Computed values

MoSeTe [P6_3mc] / MACE-MPA-0+D3(BJ) (machine-learned potential) / volume 22.4 Å³ per atom
Mg3CdZn4O8 [Pm] / PBEsol / volume 12.4 Å³ per atom
cubic BaTiO3, -0.8% (001) biaxial strain / revPBE / volume 13.1 Å³ per atom [expt.: unstrained BaTiO3 (Pm-3m): volume = 12.87 Å³/atom (diffraction)]
TaNbN2 [C2/m] / LDA / volume 10.4 Å³ per atom
Pb2Ir2O5 [P4/mmm] / PBEsol / volume 13.7 Å³ per atom
CsCl-type PdMg / EAM (force field) / volume 17.9 Å³ per atom [expt.: volume = 15.19 Å³/atom (diffraction)]
PtPd2IrSi4 [Pm] / PBEsol / volume 14.5 Å³ per atom
In10SbP3As6 [P1] / LDA / volume 27.4 Å³ per atom
beta-Sn-type InSb, +0.5% (001) biaxial strain / PBEsol / volume 26.9 Å³ per atom [expt.: unstrained InSb (F-43m): volume = 33.85 Å³/atom (diffraction)]
bcc Cs, -2.4% [001] uniaxial strain / PET-OMAD-S (machine-learned potential) / volume 110.8 Å³ per atom [expt.: unstrained Cs (Im-3m): volume = 110.45 Å³/atom (5 K, diffraction)]
CdZnS2 [P-6m2], started as P-6m2 / PBEsol / volume 21.5 Å³ per atom
LiCu2 [P6/mmm] / PBE / volume 12.9 Å³ per atom
rutile GeO2 [P42/mnm] / r²SCAN / volume 9.3 Å³ per atom [expt.: volume = 9.26 Å³/atom (diffraction)]
Zr6VTe2 [P-62m] / RPBE / volume 22.2 Å³ per atom
wurtzite-stannite Cu2ZnSnS4 / PBE / volume 20.4 Å³ per atom [expt.: Cu2ZnSnS4 (I-4): volume = 20.02 Å³/atom (293 K, diffraction)]
Pt3Ir5Si8 [Cm] / PET-OMat-S (machine-learned potential) / volume 14.8 Å³ per atom